| Formula | Symmetry | System | Method | Remark | Result | experimental value |
|---|---|---|---|---|---|---|
| Ge7Sn | P3m1 | - | DFT (PBEsol) | - | density 5.349 g/cm³; average nearest-neighbor distance 2.484 Å; unit-cell edge length a 4.093 Å; lattice parameter c 26.84 Å; average of the 4 shortest interatomic distances from the Sn site 2.590 Å | - |
| Mg3CTe | Pm-3m | (001) plane strained biaxially by +2.4%, remaining dimensions unchanged | HSE06@PBE | - | calculated Eg (direct) 1.371 eV | - |
| fluorite TiO2 | Fm-3m | at 6 GPa | GFN1-xTB (tight binding) | - | atomic volume 8.7 Å^3/atom | TiO2 (P42/mnm) at ambient pressure: volume = 10.39 Å³/atom (diffraction) |
| Fe-Co-Mn compound Fe2CoMn | P2/m | - | DFT (PBEsol) | - | DOS within ~0.2 eV of EF 1.367 states/eV per atom; avg. Fermi velocity vF 2.225 10⁵ m/s; spin polarization near the Fermi level 20.90 %; largest single-site spin moment (m_max) 2.156 μ_B | - |
| double perovskite MoNiBa2O6 | - | - | HSEsol | not the ground state | calculated VBM–CBM gap 3.24 eV | - |
| ZrTaC2 (zirconium tantalum carbide) | R-3m | - | PET-OMat-S (machine-learned potential) | - | energy relative to the P-3m1 ordering -46.18 meV/atom | - |
| B2 MnAu | Pm-3m | +3% biaxial strain in the (111) plane, other dimensions held | WC | - | DOS within ~0.4 eV of EF 0.592 states/eV per atom; largest single-site spin moment (m_max) 4.024 μ_B | unstrained MnAu (phase not stated): ordered moment = 4.6 μB (for Mn, neutron diffraction) |
| BaSrZr2O6 (barium strontium zirconium oxide) | P4/mmm | - | SevenNet-0+D3(BJ) (machine-learned potential) | - | ΔE (vs. Fm-3m phase) -3.51 meV/atom | - |
| CuPt-type GaInP2 | - | - | MACE-MPA-0 (machine-learned potential) | - | lowest zone-centre optic mode frequency (negative when imaginary) 67.78 cm-1 | - |
| PbMnSe2 (lead manganese selenide) | I41/amd | - | SevenNet-0 (machine-learned potential) | - | atomic volume 24.7 Å^3/atom | - |
| TaSbS5 | I4mm | - | DFT (PBE) | - | calculated VBM–CBM gap 0.00 eV | - |
| Cd5S4Se | R3m | external pressure of 2 GPa | vdW-DF-C09 | - | atomic volume 24.9 Å^3/atom | - |
| beta-germanium(IV) nitride | - | +1.5% isotropic strain within the (0001) plane | DFT (PBEsol) | doubtful | directionally averaged hole effective mass (harmonic mean) 3.278 m_0; elastic strain energy 6.500 meV/atom | - |
| Cd3AsSb | Cmme | - | PET-MAD-S 1.6 (machine-learned potential) | - | isotropic shear modulus μ (Hill approximation) 12.26 GPa; Young's modulus (Voigt–Reuss–Hill average) 33.69 GPa | - |
| GeBiGaS4 | I-4m2 | - | DFT (PBE) | doubtful | DOS within ~0.2 eV of EF 0.093 states/eV per atom | - |
| silver copper sulfide | Cmcm | -3.6% isotropic strain within the (010) plane | PBEsol+D3(BJ) | doubtful: it relaxed to a cell whose proportions differ from the given one's by over 8%; without LO-TO splitting | highest Γ-point phonon frequency 330 cm-1 | - |
| GeSiN2O | Cm | -1.5% biaxial strain in the (001) plane, other dimensions held | DFT (PBE) | - | lowest zone-centre optic mode frequency (negative when imaginary) 208.7 cm-1 | - |
| VMnAsP | P3m1 | - | SevenNet-l3i5 (machine-learned potential) | - | compression modulus 156 GPa | - |
| Al4NiRhRuCu | Pmm2 | - | SCAN | - | DOS within ~0.2 eV of EF 0.423 states/eV per atom | - |
| InYBN3 | I4mm | - | mBJ | - | conduction-band effective mass 0.41 m_0 | - |
| tantalum(V) oxide | Cmmm | +1.2% isotropic strain within the (010) plane | PBE0@PBE | - | calculated VBM–CBM gap 4.53 eV | unstrained Ta2O5 (phase not stated): band gap = 4.0 eV |
| Ge2BiGaTe5 | P3m1 | +2% uniaxial strain along [1-100] | r2SCAN+rVV10 | doubtful: the cells may differ in a second way, such as a distortion that only some of them made, so their differences needn't come from the stated change | DOS within ~0.2 eV of EF 0.306 states/eV per atom; elastic strain energy -1.810 meV/atom | - |
| Co3YB4O12 | R32 | - | r2SCAN meta-GGA | - | net magnetic moment μ 0.00 μ_B/atom | - |
| SnGeO4 | Cmmm | +1% uniaxial strain parallel to [100] | DFT (PBE) | - | calculated VBM–CBM gap 0.57 eV | - |